Computed values

Q: What does DFT (r2SCAN) give for B2AsN (P-4m2, tetragonal)?
A: The volume is 9.5 Å³/atom.

Q: What does BEEF-vdW give for CdPbSnO2Cl2 (Cm, monoclinic)?
A: The volume is 23.7 Å³/atom.

As measured, unstrained Sb2Te3 (R-3m) has a volume of 31.97 Å³/atom (302 K, diffraction).
Q: What does DFT (LDA) give for tellurantimony (Sb2Te3) (uniaxially strained by -0.8% along [1-100])?
A: The volume is 31.3 Å³/atom.

Q: What does DFT (PBEsol) give for Sn2GeSi (P-4m2) (at 8 GPa)?
A: The volume is 24.9 Å³/atom.

Q: What does DFT (PBEsol) give for Bi2O2S (Fmmm, orthorhombic) (remark: doubtful: it relaxed to a cell whose proportions differ from the given one's by over 8%)?
A: The volume is 17.4 Å³/atom.

Task: estimate the HISS result for ordered InSb0.75P0.25 (Cm, monoclinic).
Answer: volume 31.8 Å³/atom

When unstrained NbYO4 (C2/c) is measured, the volume is 12.22 Å³/atom (diffraction).
Task: estimate the DFT (r2SCAN) result for tetragonal NbYO4 ((001) biaxial strain, ε = +1.6%).
Answer: volume 12.6 Å³/atom

Task: estimate the CAM-B3LYP result for Mg2Ag2Sr3P4 (P-3m1, trigonal) ((10-10) biaxial strain, ε = -1%).
Answer: volume 23.2 Å³/atom

Task: estimate the DFT (LDA) result for ordered ZnS0.6Te0.4 (C2, monoclinic) (uniaxially strained by +1.5% along [010]).
Answer: volume 21.9 Å³/atom

Q: What does DFT (r2SCAN) give for Ga2CuPdHf (I-4m2, tetragonal)?
A: The volume is 15.9 Å³/atom.

Task: estimate the HISS result for Al2CuCo2 (Cm, monoclinic) (remark: doubtful).
Answer: volume 13.2 Å³/atom

Q: What does DFT (r2SCAN) give for ordered HgS0.25Se0.75 (Cm, monoclinic)?
A: The volume is 28.6 Å³/atom.

Task: estimate the DFT (r2SCAN) result for PtCoBr6 (R-3, rhombohedral).
Answer: volume 25.2 Å³/atom

Task: estimate the DFT (r2SCAN) result for 211 MAX phase AlTa2C.
Answer: volume 14.3 Å³/atom

In experiments on unstrained SnAu (P63/mmc), the volume is 22.35 Å³/atom (diffraction).
Q: What does DFT (PBEsol) give for yuanjiangite (SnAu) (uniaxially strained by +0.5% along [11-20]) (remark: doubtful: the k-mesh, or the interpolation on it, may be too coarse)?
A: The volume is 22.6 Å³/atom.

Task: estimate the HSE12s result for Nb5W (C2/m, monoclinic).
Answer: volume 17.4 Å³/atom

Q: What does hybrid DFT (HSE06) give for ordered Ba0.5Sr0.5MgSi0.75Ge0.25 (I4mm, tetragonal)?
A: The volume is 27.3 Å³/atom.

Experiment gives TeO3 (R-3c) at ambient pressure a volume of 11.27 Å³/atom (diffraction).
Task: estimate the DFT (r2SCAN) result for beta-TeO3 (at 4 gigapascals).
Answer: volume 11.1 Å³/atom

Q: What does MACE-MPA-0 (machine-learned potential) give for ordered MnAl0.75In0.25 (I4/mmm, tetragonal) (remark: doubtful: it relaxed to a cell whose proportions differ from the given one's by over 8%)?
A: The volume is 14.4 Å³/atom.

Task: estimate the r²SCAN+D3(BJ) result for CdPb2I6 (P-31m, trigonal) (at 3 gigapascals).
Answer: volume 35.9 Å³/atom

Q: What does HSE06+D3(BJ) give for Zr2IClBr4 (Pm)?
A: The volume is 30.4 Å³/atom.

Task: estimate the r²SCAN+rVV10 result for ScInS2 (R3m) (-3.6% biaxial strain in the (0001) plane).
Answer: volume 21.1 Å³/atom

Q: What does DFT (PBEsol) give for GaCoMn2 (F-43m, cubic) ((111) biaxial strain, ε = +0.8%) (remark: doubtful)?
A: The volume is 11.5 Å³/atom.

Experimentally, GaAgTe2 (I-42d) has a volume of 29.51 Å³/atom (diffraction).
Task: estimate the B1WC result for chalcopyrite GaAgTe2.
Answer: volume 29.6 Å³/atom